DFT results

With PET-OMat-S (machine-learned potential), we obtain for A15 Mo3Ga (uniaxial strain ∥ [001]: -0.75%) a volume of 15 A^3/atom. Experiment gives unstrained Mo3Ga (Pm-3n) a volume of 15.05 Å³/atom (2 K, diffraction). Calculations on rhombohedral ZnSiN2 in R3m (external pressure of 15 GPa) with PBEsol yield a volume of 10 A^3/atom.